First-principles data

According to PBE, SrPbTi2O6 (Pmm2) (+1.2% uniaxial strain along [010]) has a volume of 13.8 Å³ per atom. According to PBEsol, rhombohedral Ni₃Li₂SbO₈ (R3̄m, #166) (+3% equibiaxial strain in (0001)) has a volume of 10.5 Å³ per atom. According to LDA, KLaPbNbO6 (F-43m) (at 2.5 GPa) has a volume of 14.1 Å³ per atom. At the PBE level, AgAuCd2Sb2 (R3m) shows a volume of 24.8 Å³ per atom. Measurements on SrSnO3 (Pnma) find a volume of 13.07 Å³/atom (diffraction). At the MACE-MPA-0 (machine-learned potential) level, SrSnO3 (P63/mmc) shows a volume of 15.7 Å³ per atom. According to PBE, SiGe (Cm) (+0.8% uniaxial strain along [010]) has a volume of 22.2 Å³ per atom. According to PBE, monoclinic AlCuCo (Pm, #6) (pressurized to 5 GPa) has a volume of 12.0 Å³ per atom. At the GFN1-xTB (tight binding) level, orthorhombic Pb₄SSe₂Te (Pmm2, #25) (-4.5% equibiaxial strain in (001)) shows a volume of 27.7 Å³ per atom. At the vdW-DF2 level, CuAu-type BiNa shows a volume of 31.5 Å³ per atom. According to PBE, monoclinic FeMg₂B₆ (C2/m, #12) has a volume of 8.9 Å³ per atom. Experimentally, SnK2Cl6 (Fm-3m) at ambient pressure has a volume of 27.45 Å³/atom (diffraction). At the PET-OMat-S (machine-learned potential) level, cubic SnK₂Cl₆ (Fm3̄m, #225) (pressurized to 1 GPa) shows a volume of 27.9 Å³ per atom. In the lab, AuKO2 (Pmmm) shows a volume of 15.75 Å³/atom (diffraction). According to PBEsol, orthorhombic AuKO₂ (Cmcm, #63) has a volume of 19.1 Å³ per atom. At the SevenNet-0 (machine-learned potential) level, KLiTa2O6 (C2) (+2% biaxial strain in the (010) plane) shows a volume of 14.6 Å³ per atom. At the GFN1-xTB (tight binding) level, orthorhombic In₅P₄As (Imm2, #44) shows a volume of 26.9 Å³ per atom. At the PBEsol level, trigonal AlAuO₂ (P3m1, #156) shows a volume of 12.8 Å³ per atom. At the PBE level, rhombohedral Ni₄Pt₂Fe (R3̄m, #166) (-1.6% equibiaxial strain in (0001)) shows a volume of 12.5 Å³ per atom. According to LDA, monoclinic Zn₃MgO₄ (C2/m, #12) has a volume of 9.3 Å³ per atom. According to CHGNet 0.3.0 (machine-learned potential), tetragonal NbVO₄ (P4̄2₁m, #113) (-1.6% equibiaxial strain in (110)) has a volume of 11.3 Å³ per atom. At the PBEsol level, BC2As (Pmm2) (+1% biaxial strain in the (100) plane) shows a volume of 9.3 Å³ per atom. In experiments on SiO2 (P3221), the volume is 12.54 Å³/atom (diffraction). According to MACE-MPA-0 (machine-learned potential), monoclinic SiO₂ (C2, #5) has a volume of 14.8 Å³ per atom. In the lab, Fe (Im-3m) shows a volume of 11.84 Å³/atom (diffraction). According to PBE, bcc Fe (Im-3m) has a volume of 11.4 Å³ per atom. Experimentally, BP (F-43m) has a volume of 11.77 Å³/atom (diffraction). According to PBE, wurtzite BP has a volume of 11.8 Å³ per atom. At the WC level, CuAlC2O6 (R-3) shows a volume of 9.0 Å³ per atom. According to rev-vdW-DF2, hexagonal Sn₃C₂Ge (P6₃mc, #186) has a volume of 20.1 Å³ per atom. As measured, TiO2 (Pbca) has a volume of 10.72 Å³/atom (diffraction). At the PBE level, brookite TiO₂ shows a volume of 10.9 Å³ per atom. At the SevenNet-0 (machine-learned potential) level, Ga2PAs (P3m1) shows a volume of 22.2 Å³ per atom. At the PBEsol level, Sn4SSe2Te (Pmm2) (+1% biaxial strain in the (001) plane) shows a volume of 27.2 Å³ per atom. According to PBEsol, tetragonal CoSbO₄ (I4̄m2, #119) (+0.8% equibiaxial strain in (100)) has a volume of 12.1 Å³ per atom. According to r2SCAN, cubic GaSrLi₃Te₄ (P4̄3m, #215) has a volume of 31.5 Å³ per atom. At the PET-OMat-S (machine-learned potential) level, tetragonal Hf₄N₃ (I4/mmm, #139) shows a volume of 13.3 Å³ per atom. According to r2SCAN, KBiTi2O6 (Fm-3m) has a volume of 11.8 Å³ per atom. At the PBEsol level, orthorhombic W₂GeSi₃ (Amm2, #38) (-2.25% equibiaxial strain in (001)) shows a volume of 13.3 Å³ per atom.